Computed values

formula, space group, case, theory, remark, result, measured
Co2PtNi, Cmmm, -, vdW-DF-C09, -, net spin moment 1.09 μB/atom, -
Zr2CTe, P63/mmc, -, SevenNet-0 (machine-learned potential), -, shear modulus (VRH average) 66.19 GPa; Young's modulus (Voigt–Reuss–Hill average) 168.9 GPa; elastic constant C11 189.7 GPa; elastic constant C12 74.87 GPa; elastic constant C13 87.38 GPa; elastic constant C33 268.8 GPa, -
Fe4Se3Te, Pmm2, +2% biaxial strain parallel to (001), AM05, -, theoretical band gap 0.00 eV, -
CuCr2Se4, Fd-3m, -, DFT-PBE, -, ΔEf -0.48 eV per atom, -
Ca2SbTaO6, I4/m, -, DFT-PBEsol, -, theoretical minimum direct energy gap 1.642 eV, -
Y2NBr3, Ibam, -, DFT-PBEsol, -, mh* (harmonic average over directions) 0.600 m_e, -
ZrTiO2, P-6, -, SevenNet-l3i5 (machine-learned potential), -, volume 11.5 Å³ per atom, -
Ca5MnAl4Ge5, P3m1, -, DFT-PBE, -, volume 22.9 Å³ per atom, -
wurtzite ZnS, P63mc, -, DFT (LDA), -, shear modulus (VRH average) 36.71 GPa; Young's modulus (Voigt–Reuss–Hill average) 96.48 GPa; elastic constant C11 137.8 GPa; elastic constant C12 65.88 GPa; elastic constant C13 51.72 GPa, "shear modulus = 33.3 GPa (single crystal), Young's modulus = 87.3 GPa (single crystal), C11 = 124 GPa (wurtzite (2H), single crystal, 298 K), C12 = 59 GPa (single crystal, ultrasonic), C13 = 50.9 GPa"
BAlPSb, Pmm2, -, PET-OMat-S (machine-learned potential), without LO-TO splitting, top zone-centre optical mode 591 cm⁻¹, -
Pu2C3-type Y2C3, -, -, DFT (LDA), -, D(E) averaged from about 0.4 eV below to about 0.4 eV above EF 0.349 states/eV per atom, -
ScYN2, P4/mmm, -, DFT (LDA), -, ΔEf -2.11 eV per atom, -
NbMoSe2Te2, -, sheet, WC, -, D(E) averaged from about 0.2 eV below to about 0.2 eV above EF 0.470 states/eV per atom, -
InAsAl2P4, P3m1, -, DFT-PBEsol, -, crystallographic density Dx 3.469 g/cm³; mean NN distance 2.387 Å; lattice parameter a 4.117 Å; c 11.99 Å; average of the 4 shortest interatomic distances from the As site 2.376 Å, -
SbNbCl4I4, Pmmm, -, r2SCAN+rVV10, -, D(E) averaged from about 0.2 eV below to about 0.2 eV above EF 0.290 states/eV per atom, -
ScIn3O6, R-3, -, DFT-PBE, -, ΔEf -2.04 eV per atom, -